First-principles data

Hf4Ag2AlN2 (P63/mmc) was studied in r2SCAN meta-GGA, where its volume equals 16.1 A^3/atom.
Within r2SCAN meta-GGA, Sc2Th3N6 (C2/m) is found to have a ρ_calc of 8.03 g/cc, a ΔE vs. competing phases of 351 meV atom⁻¹ and a cohesive energy of 6.58 eV/atom.
Within r²SCAN+rVV10, the cesium dysprosium telluride CsDyTe4 (P4/nbm) (elements: metals) (remark: another defect is cheaper) is found to have a lowest antisite pair formation energy of 3.07 eV.
Within HSE06 hybrid DFT, copper aluminum ditelluride (P-42m) is found to have a calculated minimum direct energy gap of 0.96 eV. Experiment gives CuAlTe2 (I-42d) a band gap of 2.18 eV (single crystal, 80 K, absorption edge from transmission and reflection).
Within r2SCAN meta-GGA, Mn5Fe5Si6 (Amm2) is found to have a volume of 12.0 A^3/atom.
A (118)-oriented surface of thallium gadolinium tungsten oxide TlGdW2O8 (I-4) was studied in r2SCAN meta-GGA (remark: perhaps lowered by a distortion), where its surface energy equals 0.38 J m-2.
the barium platinum mercury silicide BaPt8HgSi8 (P1) was studied in r2SCAN meta-GGA, where its magnetization M equals 0.00 Bohr magnetons per atom.
NbNi8 (I4/mmm) was studied in r2SCAN meta-GGA, where its E_f equals -0.10 eV/atom.
Within HSE06 hybrid DFT, celestine (strontium sulfate) is found to have a calculated energy gap of 8.03 eV.
Sb32O47Te (P1) was studied in r²SCANh, where its magnetization M equals 0.00 Bohr magnetons per atom.
the potassium tantalum vanadium carbide KTa7V2C9 (P4/mmm) was studied in r2SCAN meta-GGA, where its ρ_calc equals 11.01 g/cc, its cohesive energy equals 7.56 eV/atom and its N(E_F) equals 0.323 per eV per atom.
A (001)-oriented surface of ordered Ba1.5Sr0.5C3 (Cm) was studied in r²SCAN+rVV10 (remark: may be polar), where its surface energy equals 0.65 J m-2.
the calcium bismuth vanadium oxide Ca2BiVO6 (Cmc21) (ion: O, by: vacancy, directions: 1) was studied in HSE06 (on a learned potential's structures, which DFT didn't relax again where its forces were small, with any size correction from that potential's own relaxations, and in HSE06's lattice) (remark: here with no correction for the supercell's size), where its O vacancy migration barrier along the lowest-energy path (HSE06) equals 0.49 eV.
Y2AlSiSe4 (P-3m1) was studied in HSE06 hybrid DFT, where its calculated minimum direct energy gap equals 1.67 eV, its calculated band gap with SOC equals 0.89 eV, its ρ_calc equals 4.00 g/cc and its ΔE vs. competing phases equals 86 meV atom⁻¹.
Within r2SCAN meta-GGA, the Pt-Cu-Ag-Au compound Pt8CuAg13Au2 (Cm) is found to have a bulk modulus B of 155 GPa.
Within r2SCAN meta-GGA, a (010)-oriented surface of NaLa(O2)2 (Pc) is found to have a surface energy of 1.19 J m-2.
Within r²SCANh, Ba4LaSbSe4 (I4/m) is found to have a calculated minimum direct energy gap of 1.52 eV, a calculated band gap with SOC of 1.41 eV, a ρ_calc of 5.13 g/cc and a ΔE vs. competing phases of 52 meV atom⁻¹.
Zr3Be2PbSi2Bi (P3m1) was studied in r2SCAN meta-GGA, where its E_f equals -0.55 eV/atom.
the barium cadmium zinc arsenide BaCdZnAs2 (Cmme) was studied in r²SCAN+rVV10, where its calculated energy gap equals 0.14 eV.
the nickel vanadium oxide NiV2O4 (Imma) was studied in r2SCAN meta-GGA, where its maximum on-site magnetic moment equals 1.57 μB, its saturation magnetisation μ_0M_s equals 0.00 T and its magnetic energy difference ΔE = E_other − E_FM (lowest-energy other order) equals -45.7 meV per magnetic atom.
the silver nickel fluoride AgNiF6 (P-1) was studied in r²SCAN+U+rVV10, where its volume equals 11.7 A^3/atom.
Cs2(N3)Br (I4/mmm) was studied in r²SCAN+rVV10, where its calculated energy gap equals 4.53 eV.
Within r2SCAN meta-GGA, Ni2In-type CaF2 (P63/mmc) is found to have an E_f of -4.05 eV/atom. As measured, CaF2 (Fm-3m) has a formation enthalpy of -1219.6 kJ/mol.
Within r2SCAN meta-GGA, a (111)-oriented surface of ordered Ta0.5Nb0.5CuAl (Amm2) is found to have a surface energy of 2.38 J m-2.
Within an optimally tuned hybrid (PBE-based, with a spin-orbit correction), the lithium lead sulfide Li2PbS2 (P-3m1) is found to have a calculated E_g^dir − E_g (optimally tuned hybrid) of 0.00 eV.
SrLa3Mn2Ta2O12 (P1) was studied in r2SCAN meta-GGA, where its rigidity modulus equals 61 GPa and its Young's modulus E equals 163 GPa.
Within r²SCAN+rVV10, Sn3Ta2NbSe3S3 (P63) is found to have a magnetization M of 0.00 Bohr magnetons per atom.
Within r2SCAN meta-GGA, YNb2C3 (P-3m1) is found to have a ρ_calc of 6.86 g/cc, a ΔE vs. competing phases of 35 meV atom⁻¹, a cohesive energy of 7.22 eV/atom and a N(E_F) of 0.24 per eV per atom.
Within r²SCAN+rVV10, MoSe2 (P31m) is found to have a volume of 21.1 A^3/atom.
ordered Mg0.25Cd0.25Zn0.5S (P-4m2) was studied in r2SCAN meta-GGA, where its E_f equals -1.09 eV/atom.
Within r2SCAN meta-GGA, the Ru-Al compound RuAl2 (P6222) is found to have a bulk modulus B of 184 GPa.
Within G0W0@r²SCAN, AgRhS2 (R-3m) (start: r²SCAN) is found to have a G0W0-corrected r2SCAN minimum direct band gap of 1.63 eV and an energy difference between the lowest direct and fundamental quasiparticle gaps (G₀W₀, r²SCAN starting point) of 0.30 eV.